CuCrTe2 in R3m, rhombohedral was studied in r2SCAN meta-GGA (remark: with spin-orbit coupling), where its decomposition energy ΔEd (compound minus competing phases) equals 51 meV atom⁻¹.
Zr3TiO8 in I-42m was studied in an optimally tuned hybrid (PBE-based, with a spin-orbit correction), where its calculated difference between the minimum direct gap and the fundamental gap with the optimally tuned hybrid functional equals 0.09 eV.
TiIrSi in Pnma, orthorhombic was studied in r2SCAN meta-GGA, where its magnetization M equals 0.0 μ_B/atom.
Experimentally, GeO2 (P3121) has a volume of 13.54 Å³/atom (298 K, diffraction). Within HSE06 hybrid DFT, quartz-type germanium dioxide is found to have a mean atomic volume of 14 Å³ per atom.
Within GGA-PBEsol, Zr6PdZn in Pm-3, cubic is found to have a mean atomic volume of 20 Å³ per atom.
Within r2SCAN, with HSE06's ε∞, Gd2InSbO7 in Imma, orthorhombic is found to have a static εr of 19.
CaNbO3 in Pnma, orthorhombic was studied in r2SCAN, from the Fermi surface, where its average unscreened plasma frequency equals 4.05 eV.
Pd5CuIn2 in Pbam, orthorhombic was studied in revTPSS, where its formation energy per atom equals -0.5 eV per atom.